First-principles data

Calculations on GeSi7C8 (P3m1) with DFT-PBE yield a calculated min. direct gap of 3.244 eV. With DFT-PBE, we obtain for sulvanite-type copper niobium sulfide a modulus of rigidity (Hill average) of 24.64 GPa, an E_Hill of 60.96 GPa, a stiffness matrix element C11 of 90.78 GPa, a stiffness matrix element C12 of 12.51 GPa and a stiffness matrix element C44 of 17.92 GPa. Calculations on Pd2RuIrGe2 (P-6m2) (lattice parameters set to Pd2RuNiGe2 values) with DFT-PBEsol yield a N(E) within ~0.2 eV of EF of 0.692 states/eV per atom. With DFT-PBEsol, we obtain for CdMnSe2 (Pm) (+1% biaxial strain in the (100) plane) (remark: doubtful) a directionally averaged hole effective mass (harmonic mean) of 0.383 m₀. Calculations on Tl2ClI (Amm2) (-2.4% biaxial strain in the (001) plane, other dimensions held) with rev-vdW-DF2 yield an average nearest-neighbor distance of 3.143 Å, a minimum first-shell distance around I of 3.246 Å and a longest I bond length in the first coordination shell of 3.733 Å. Calculations on B1 rubidium chloride (at 1 GPa) with DFT-PBE yield a calculated band gap Eg of 5.03 eV. Measurements on RbCl (Fm-3m) at ambient pressure find a band gap of 8.29 eV. With DFT-PBE, we obtain for zinc-blende AlP (F-43m) (-3% biaxial strain in the (110) plane, other dimensions held) a calculated min. direct gap of 3.420 eV. Experimentally, unstrained AlP (zincblende, F-43m) has a smallest direct gap of 3.63 eV (at zone centre, extrapolated to 0 K). Calculations on Pt5Ni3 (Cmm2) (+2% biaxial strain in the (100) plane) with MEAM (force field) yield a volume of 13.9 Å³/atom. With DFT-PBEsol, we obtain for BaCaIrO4 (I4mm) (lattice parameters set to BaSrIrO4 values) a N(E) within ~0.2 eV of EF of 0.568 states/eV per atom, a spin polarisation in the vicinity of the Fermi level of -4.10 % and a largest on-site spin moment of 0.090 Bohr magnetons. Calculations on CdHgAsCl (P3m1) with PET-OMat-S (machine-learned potential) yield a volume of 31.6 Å³/atom. Calculations on zinc-blende ZnSe (F-43m) (+3% isotropic strain within the (001) plane) with HSE06@PBE yield a calculated min. direct gap of 2.119 eV. In the lab, unstrained ZnSe (F-43m) shows a band gap of 2.82 eV. Calculations on cubic barium metatitanate (uniaxial [111] strain of -1.5%) with PET-OMAD-S (machine-learned potential) yield a volume of 12.4 Å³/atom. In the lab, unstrained BaTiO3 (Pm-3m) shows a volume of 12.86 Å³/atom (diffraction). With r2SCAN+rVV10, we obtain for PbCdTe2 (R-3m) (+1.5% biaxial strain in the (0001) plane) (remark: doubtful) a N(E) within ~0.2 eV of EF of 0.047 states/eV per atom. With DFT-PBE, we obtain for alpha-elemental magnesium (-3.6% isotropic strain within the (11-20) plane) a N(E) within ~0.2 eV of EF of 0.386 states/eV per atom and an average in-plane stress (tensile positive) of -2.216 GPa. With PET-MAD-S 1.6 (machine-learned potential), we obtain for Si2Bi2O (I4/mmm) a volume of 30.5 Å³/atom. Calculations on HfSnSi2O8 (I-4) with LAK yield a conduction-band effective mass of 0.50 m₀. With DFT-PBE, we obtain for Si3C2Ge (P3m1) a volume of 13.1 Å³/atom. With DFT-PBEsol, we obtain for MnCo4Ni3 (P-4m2) (+2% uniaxial deformation along [001], cell otherwise fixed) an average nearest-neighbor distance of 2.448 Å, a minimum first-shell distance around Co of 2.425 Å and a longest Co bond length in the first coordination shell of 2.546 Å. Calculations on TiGeSiO6 (P2) with MACE-MPA-0 (machine-learned potential) (remark: without LO-TO splitting) yield a highest Γ-point phonon frequency of 1011 cm⁻¹. With DFT (r2SCAN), we obtain for Ag3VO4 (silver orthovanadate) (C2/c) (-0.75% isotropic strain within the (001) plane) a calculated band gap Eg of 1.16 eV. With DFT (LDA), we obtain for SiSn (P63mc) (started as P63mc (form 1)) a volume of 25.8 Å³/atom. Calculations on LaMnCrIr2As12 (P-1) with SevenNet-0 (machine-learned potential) yield a bulk modulus K of 117 GPa. Calculations on Hf2ZrVO8 (Cmmm) (-1.2% isotropic strain within the (001) plane) with DFT (r2SCAN) yield a magnetic moment per atom of 0.08 μB per atom. Calculations on In2GaP3 (I-4m2) with DFT-PBEsol yield a volume of 23.5 Å³/atom.